DFT results

SCAN run on CMn2ReSn (P4/mmm, No. 123), (001) in-plane biaxial strain of -0.5% finished: mean density of states in a window of roughly ±0.2 eV centred on EF = 0.552 states/eV per atom, degree of spin polarisation around EF = -69.69 %, highest spin magnetic moment among all atomic sites = 2.798 Bohr magnetons
DFT-PBEsol run on Mo5W3 (Cmm2, No. 35), under uniaxial strain of +3.6% in the [100] direction finished: mean atomic volume = 15.7 A^3/atom
DFT-PBE run on AlHfNiZr (F-43m, No. 216) finished: mean density of states in a window of roughly ±0.2 eV centred on EF = 1.715 states/eV per atom, Fermi velocity averaged over the Fermi surface = 1.990 10⁵ m/s
DFT-PBE run on CoNi3Si6Ti2 (Amm2, No. 38), under uniaxial strain of +1% in the [001] direction finished: mean density of states in a window of roughly ±0.4 eV centred on EF = 0.322 states/eV per atom
DFT-PBEsol run on HfO8Zr3 (R-3m, No. 166), pressure: 10 GPa finished: volumetric strain = -3.519 %
B3PW91 run on GeSc2Te4 (I-4m2, No. 119) finished: theoretical minimum vertical band gap = 1.118 eV
DFT-PBE run on Bi (Pm-3m, No. 221), pressure: 10 GPa (remark: doubtful) finished: mean density of states in a window of roughly ±0.2 eV centred on EF = 0.493 states/eV per atom
DFT-PBEsol run on fct FePt finished: magnetic moment per atom = 1.61 μ_B/atom [measured: net moment 1.7 μB/atom]
DFT-PBE run on LiO3V (R-3, No. 148) finished: directionally averaged hole effective mass (harmonic mean) = 1.885 m0
rev-vdW-DF2 run on MoS8Sn3 (R-3m, No. 166), (11-20) in-plane biaxial strain of -2.4% (remark: doubtful: differences from other cells or methods may come from unequal k-meshes, smearings or other settings) finished: magnetic moment per atom = 0.12 μ_B/atom
TPSS run on WMoN2 (P3m1) finished: theoretical bandgap energy = 0.00 eV
DFT-PBEsol run on HfZrO4 (I41/a) finished: K0 = 195 GPa
DFT-PBEsol run on Sc4InGaN6 (Pm) finished: lowest Γ-point phonon frequency excluding acoustic modes (imaginary reported as negative) = 92.54 1/cm
PET-OMAD-S (machine-learned potential) run on CdMgO3Zn (P3m1, No. 156) (remark: without LO-TO splitting) finished: maximum zone-center phonon frequency (no LO-TO splitting) = 582 1/cm
RPBE run on HfO4Ti (I-4m2, No. 119), +1.5% biaxial (110) strain at constant perpendicular cell length (remark: doubtful) finished: directionally averaged hole effective mass (harmonic mean) = 2.987 m0
r²SCAN+D3(BJ) run on Mo2ReS8W (Cm, No. 8) finished: theoretical bandgap energy = 0.00 eV